DFT results

As measured, YVO3 (low-temperature perovskite phase (below 75 K), Pnma) has an ordered moment of 1.72 μB (single crystal, for V, neutron diffraction magnetic refinement).
Task: estimate the DFT-PBE result for YVO3 (space group P63/mmc).
Answer: density of states N(E) averaged over approximately E$_{F}$ ± 0.2 eV 0.326 states/eV per atom, spin polarization P close to the Fermi level 57.84 % and highest spin moment of any atom 1.667 μB

Q: What does DFT-PBEsol give for ordered Ta$_{0.25}$Nb$_{0.75}$Bi (space group Pmm2)?
A: The V/N is 22.8 Å³/atom.

Task: estimate the revPBE result for MnCoS (space group P-43m).
Answer: density of states N(E) averaged over approximately E$_{F}$ ± 0.4 eV 0.756 states/eV per atom, spin polarization P close to the Fermi level 37.19 % and highest spin moment of any atom 3.405 μB

Q: What does DFT (LDA) give for SiC (space group Cm)?
A: The density of states N(E) averaged over approximately E$_{F}$ ± 0.2 eV is 0.217 states/eV per atom.

Q: What does DFT (LDA) give for WHfSTe3 (space group P-3m1)?
A: The calculated VBM–CBM gap is 0.00 eV.

Q: What does rev-vdW-DF2 give for HfVCN (space group P3m1)?
A: The V/N is 10.3 Å³/atom.

Task: estimate the DFT-PBEsol result for cementite-type tricobalt carbide (-3.6% uniaxial strain parallel to [100]).
Answer: V/N 8.7 Å³/atom

As measured, Si0.5Ge0.5 (alloy, amorphous) has an optical gap of 1.43 eV (film, hydrogenated a-Si,Ge:H, about 50 at.% Ge, magnetron sputtered, Tauc plot).
Q: What does revPBE give for ordered Si$_{0.5}$Ge$_{0.5}$ (space group P-6m2) (+1.6% strain along the [11-20] axis, no transverse cell relaxation) (remark: doubtful: so small a gap may close between the k-points)?
A: The calculated VBM–CBM gap is 0.07 eV.

Q: What does DFT-PBEsol give for silver carbonate (space group P2$_{1}$/m) (-2.4% uniaxial strain parallel to [010])?
A: The elastic strain energy is 2.197 meV/atom and the longitudinal stress in uniaxial tension (+) or compression (−) is -2.275 GPa.

Task: estimate the DFT-PBE result for AuGaO$_{3}$ (space group C2/c).
Answer: V/N 12.7 Å³/atom

Task: estimate the LAK result for PbSi7C8 (space group P3m1).
Answer: calculated smallest direct gap 1.160 eV

Measurements on unstrained Ni0.5Pt0.5 (alloy, Fm-3m) find an ordered moment of 0.28 μB (for Ni, magnetic diffuse neutron scattering).
Q: What does DFT-r2SCAN give for NiPt (space group P-6m2) (+3.6% uniaxial strain parallel to [0001])?
A: The density of states N(E) averaged over approximately E$_{F}$ ± 0.2 eV is 1.306 states/eV per atom, the mean Fermi speed is 2.975 10⁵ m/s, the spin polarization P close to the Fermi level is -71.81 %, the highest spin moment of any atom is 0.923 μB and the longitudinal stress in uniaxial tension (+) or compression (−) is 9.206 GPa.

In the lab, unstrained FeCo (phase not stated) shows a saturation moment per atom of 2.4 μB (293 K).
Q: What does WC give for FeCo (space group Pm-3m) (using the FePd cell parameters)?
A: The net spin moment is 2.39 Bohr magnetons per atom.

Q: What does optB88-vdW give for a 2D slab of ZrSeTe?
A: The density of states N(E) averaged over approximately E$_{F}$ ± 0.2 eV is 0.193 states/eV per atom.

Measurements on KCl (Fm-3m) find a band gap of 8.4 eV (rocksalt).
Task: estimate the PBE0 result for rock-salt KCl (space group Fm-3m).
Answer: calculated VBM–CBM gap 7.26 eV

Q: What does DFT-PBEsol give for ordered Ga$_{0.25}$Al$_{0.75}$N (space group P3m1) (-0.8% uniaxial strain parallel to [0001])?
A: The V/N is 10.8 Å³/atom.

Q: What does DFT-PBE give for Hf$_{2}$CS$_{2}$ (space group I4/mmm) (remark: doubtful: it includes the strain energy of another functional's geometry)?
A: The formation energy is -0.91 eV/atom.

Task: estimate the r2SCAN0 result for ordered BaZr$_{0.5}$Ti$_{0.5}$O$_{3}$ (space group Fm-3m).
Answer: calculated smallest direct gap 4.854 eV

Q: What does RPBE give for TiMoAl$_{4}$ (space group Amm2) (+2% biaxial (010) strain at constant perpendicular cell length)?
A: The calculated VBM–CBM gap is 0.00 eV.

Q: What does CHGNet 0.3.0 (machine-learned potential) give for SnGeSTe (space group R3m) (-1.2% biaxial strain in the (0001) plane) (remark: without LO-TO splitting)?
A: The ω$_{max}$(Γ) is 173 cm-1.

Task: estimate the PET-OMat-S (machine-learned potential) result for CsRbSnI$_{6}$ (space group F-43m) (under biaxial strain of +1.5% in the (111) plane).
Answer: V/N 48.7 Å³/atom

Q: What does vdW-DF-cx give for magnesium hafnate (space group R3m)?
A: The hole eff. mass (directional harmonic avg.) is 1.701 m₀.

Q: What does PBE+D3(BJ) give for a 2D slab of Sb$_{2}$SeTe$_{2}$?
A: The calculated smallest direct gap is 0.887 eV.

Task: estimate the DFT-r2SCAN result for Cd3HgZn2Se6 (space group Cm).
Answer: electron effective mass m* 0.08 m₀